r²SCAN run on layered perovskite Li2O7SrTa2 (I4/mmm) finished: volume per atom = 11.8 A^3/atom; vs experiment: volume 11.83 Å³/atom (diffraction)
r²SCAN run on orthorhombic Gd2O5Zr (Cmcm), at 600 K finished: 50% thermal conductivity accumulation frequency at 100 nm grain size = 70 cm^-1, 90% thermal conductivity accumulation frequency at 100 nm grain size = 258 cm^-1
r²SCAN run on trigonal strontium zinc niobate (P-3m1) (remark: has imaginary modes) finished: minimum phonon frequency (negative if imaginary) = -143 cm^-1, maximum phonon frequency = 862 cm^-1, maximum ωLO(Γ) = 849 cm^-1
r2SCAN+rVV10 run on orthorhombic rubidium tetrathiotungstate (Pnma) finished: u_rms(Rb) along a at 298 K = 0.157 Å, u_rms(Rb) along b at 298 K = 0.166 Å, rms thermal displacement of Rb atoms parallel to c at 298 K = 0.170 Å, u_rms(W) along a at 298 K = 0.123 Å, u_rms(W) along b at 298 K = 0.119 Å, rms thermal displacement of W atoms parallel to c at 298 K = 0.122 Å
r²SCAN run on cubic perovskite BaO3V, XPS Ba 3d signal, reference: barium, in space group 229 finished: XPS binding energy referenced to EF = 778.29 eV, core-level ΔEb = -2.21 eV, initial-state contribution to the binding energy shift = -3.56 eV, final-state contribution to the CLS = 1.34 eV
r²SCAN run on alpha-caesium bifluoride finished: ε∞ = 2.06, ionic dielectric constant = 4.98, RI = 1.44, birefringence δ = 0.002, sub-gap reflectivity R = 0.032, electronic part of the polarisability (αel) = 4.56 Å³ per formula unit
r2SCAN with spin–orbit coupling run on Ba6ZrO8 (Fm-3m), electrons finished: Seebeck coefficient at 900 K and a carrier concentration of 1e+18 cm⁻³ = -682 μV/K, Seebeck coefficient at 900 K and a carrier concentration of 1e+19 cm⁻³ = -485 μV/K, Seebeck coefficient at 900 K and a carrier concentration of 1e+20 cm⁻³ = -298 μV/K, Seebeck coefficient at 900 K and a carrier concentration of 1e+21 cm⁻³ = -147 μV/K
r²SCAN run on tetragonal zinc cyanamide (I-42d) finished: ε∞ = 3.47, ionic dielectric constant = 3.23, RI = 1.86, birefringence δ = 0.446, sub-gap reflectivity R = 0.091, electronic part of the polarisability (αel) = 5.63 Å³ per formula unit
r²SCAN run on rhombohedral B6CaHfO18Sr6 (R-3) finished: rms thermal displacement of B atoms parallel to c at 298 K = 0.080 Å, root mean square atomic displacement (B, ⊥ c, 298 K) = 0.082 Å, rms thermal displacement of O atoms parallel to c at 298 K = 0.093 Å, root mean square atomic displacement (O, ⊥ c, 298 K) = 0.102 Å
r²SCAN run on NaGdGeO4 (Pnma), at 600 K finished: phonon frequency below which 50% of the heat is carried = 51 cm^-1, phonon frequency below which 90% of the heat is carried = 153 cm^-1
HSE06 with spin–orbit coupling run on monoclinic ordered BaTe0.5Se2.5 (Cm) finished: Seebeck coefficient α (undoped, direction of maximum σ, T = 600 K) = -64 μV/K, Seebeck coefficient α (undoped, direction of maximum σ, T = 900 K) = -105 μV/K, intrinsic Seebeck coefficient along the second most conductive axis at 600 K = -68 μV/K, intrinsic Seebeck coefficient along the second most conductive axis at 900 K = -139 μV/K, intrinsic Seebeck coefficient along the least conductive principal axis at 600 K = -397 μV/K, intrinsic Seebeck coefficient along the least conductive principal axis at 900 K = -206 μV/K
r²SCAN run on Pt7Cu (Fm-3m) finished: (1/ρ)(dρ/dT) at 300 K = 0.35 % per K, ρ(77 K) = 1.9 uOhm cm, 300 K resistivity of a 8 nm line along the most conductive of the three axes = 17 uOhm cm, electronic mean free path λ at T = 300 K weighted by contribution to the current = 6.8 nm, Drude relaxation time at 300 K = 9.4 fs, carrier thermal conductivity at 300 K according to the Wiedemann–Franz law = 76 W m-1 K-1
r²SCAN run on chalcopyrite N2NaP finished: ε∞ = 3.78, ionic dielectric constant = 5.55, RI = 1.94, birefringence δ = 0.015, sub-gap reflectivity R = 0.103, electronic part of the polarisability (αel) = 4.93 Å³ per formula unit
r2SCAN with spin–orbit coupling run on orthorhombic Au5Cs7O2 (Immm), free carriers (electrons) (remark: The undoped crystal's own electrons and holes change the coefficient by 10 μV/K or more up to 10¹⁸ per cm³ at 900 K, and the second set's often at heavier doping and lower temperature too. Those values hang on the gap, and on giving electrons and holes the same relaxation time. r2SCAN usually makes a gap too narrow. HSE06 gives these bands a gap of 1.71 eV) finished: Seebeck coefficient at 900 K and a carrier concentration of 1e+18 cm⁻³ = -570 μV/K, Seebeck coefficient at 900 K and a carrier concentration of 1e+19 cm⁻³ = -426 μV/K, Seebeck coefficient at 900 K and a carrier concentration of 1e+20 cm⁻³ = -236 μV/K, Seebeck coefficient at 900 K and a carrier concentration of 1e+21 cm⁻³ = -80 μV/K
r²SCAN run on tetragonal Mg2N4WZn (I-42m) finished: most intense Raman peak = 903 cm^-1, area fraction of the most intense Raman line in per cent = 67, Raman efficiency dS/dΩ of the most intense line = 480 ×10⁻⁹ per cm per sr, Raman efficiency (total) = 720 ×10⁻⁹ per cm per sr, average electronic dielectric constant = 5.21
r²SCAN run on tetragonal ordered Cd0.5Zn0.5S (P-4m2) finished: highest linear electro-optical (Pockels) coefficient = 2.99 pm/V, maximum n³r = 38.5 pm/V, maximum n³r/ε with ε along the applied field = 4.28 pm/V
r²SCAN run on tetragonal PPrS4 (I41/acd) finished: Pr RMS displacement per axis at 0 K = 0.038 Å, P RMS displacement per axis at 0 K = 0.048 Å, S RMS displacement per axis at 0 K = 0.056 Å
r2SCAN with spin–orbit coupling run on ReTe2 (P-1) (remark: The undoped crystal's own electrons and holes change the coefficient by 10 μV/K or more up to 10¹⁹ per cm³ at 600 K and up to 10²⁰ at 900 K, and the second set's often at heavier doping and lower temperature too. Those values hang on the gap, and on giving electrons and holes the same relaxation time. r2SCAN usually makes a gap too narrow. HSE06 gives these bands a gap of 0.81 eV) finished: intrinsic Seebeck coefficient along the least conductive principal axis at 300 K = 26 μV/K, intrinsic Seebeck coefficient along the least conductive principal axis at 600 K = 95 μV/K, intrinsic Seebeck coefficient along the least conductive principal axis at 900 K = 109 μV/K
r²SCAN run on rhombohedral AlB2O6Sc (R-3) finished: maximum phonon frequency = 1415 cm^-1, maximum ωLO(Γ) = 1415 cm^-1, DOS-weighted average phonon frequency ωav = 575 cm^-1, equivalent Debye temperature for the first phonon frequency moment = 1104 K, largest gap in the phonon spectrum = 282 cm^-1, zero-point energy = 107.0 meV/atom
r²SCAN run on Y2Cu2O2SeS (P4mm) finished: energy above the convex hull = 42 meV/atom, energy of cohesion = 5.61 eV per atom, crystal density = 5.90 g cm⁻³
r2SCAN+rVV10 and r2SCAN run on monoclinic P2PdS6 (C2) (remark: signs depend on the cell's orientation) finished: d14 = -4.2 pC/N, d16 = -7.4 pC/N, d21 = -3.5 pC/N, d22 = 3.6 pC/N, d23 = 0.0 pC/N, d25 = -3.1 pC/N
r²SCAN run on KCa12Si4O18(SO4)2F (R-3m), at 300 K finished: κL = 1.8 W m-1 K-1, lattice contribution to thermal conductivity in the isotopically pure limit = 1.8 W m-1 K-1, phonon thermal conductivity for a grain size of 100 nm = 1.6 W m-1 K-1, phonon thermal diffusivity = 0.81 mm²/s, isochoric volumetric heat capacity = 2.26 MJ/(m³ K), anharmonic phonon linewidth as a percentage of phonon frequency (weighted by heat capacity) = 4.3
r²SCAN run on Na2PdP2O7 (C2/c) finished: static dielectric constant ε0 = 5.3
r²SCAN run on NaNbS6 (Cc) finished: u_rms(S) along a at 298 K = 0.136 Å, u_rms(S) along b at 298 K = 0.140 Å, rms thermal displacement of S atoms parallel to c at 298 K = 0.116 Å